crystal, symmetry, observed, method, remark, longitudinal wave velocity of the polycrystalline aggregate [km/s], isotropic aggregate VS [km/s], Debye temperature ΘD from the average sound velocity [K]
cubic gallium(III) phosphide, -, "longitudinal speed of sound 6.32 km/s (298 K), transverse speed of sound 3.75 km/s, Debye temperature 436 K (calorimetric, low-temperature limit)", PET-MAD-S 1.6 (machine-learned potential), -, 5.908, 3.467, 420.0
cubic Ag2O, Pn-3m, Debye temperature 90 K, DFT (PBE), doubtful, 3.218, 0.380, 48.86
Si6Sn5Ge, P31m, -, GFN1-xTB (tight binding), -, 4.878, 2.361, 265.6
aluminium nitride, F-43m, "AlN (P63mc): longitudinal speed of sound 10.45 km/s (ceramic, sintered, 1-2% porosity, typical value), transverse speed of sound 6.396 km/s (single crystal, average of measured single-crystal elastic constants), Debye temperature 950 K", r2SCAN meta-GGA, -, 10.88, 6.366, 961.9
ordered Al0.75Ga0.25P0.25As0.5Sb0.25, Cm, -, PET-OMat-S (machine-learned potential), -, 5.379, 3.089, 352.0
ordered Sn0.75Si0.25C, P-43m, -, PET-OMat-S+D3(BJ) (machine-learned potential), -, 6.746, 4.022, 545.0
cubic antiperovskite Ca3SnO, -, -, DFT (PBE), doubtful, 5.586, 3.450, 400.1
ordered NbMoSe2.5S0.5, Pm, -, GFN1-xTB (tight binding), -, 4.071, 2.360, 293.4
fcc copper, -, "longitudinal speed of sound 4759 m/s (annealed), transverse speed of sound 2.26 km/s (polycrystal, 293 K), Debye temperature 310 K (fcc, X-ray diffraction)", EAM (force field), -, 4.752, 2.317, 340.2
B1 lead sulphide, -, "longitudinal speed of sound 3.77 km/s (galena), transverse speed of sound 1900 m/s (300 K, ultrasonic pulse-echo), Debye temperature 229 K (rock salt, 300 K)", r2SCAN meta-GGA, -, 3.723, 2.093, 232.6
cubic BZO, -, "Debye temperature 544 K (from elastic constants, ultrasonic pulse echo)", DFT (PBEsol), -, 6.916, 4.035, 541.3
zinc-blende Si0.5Ge0.5, -, -, GFN1-xTB (tight binding), -, 5.964, 3.291, 383.2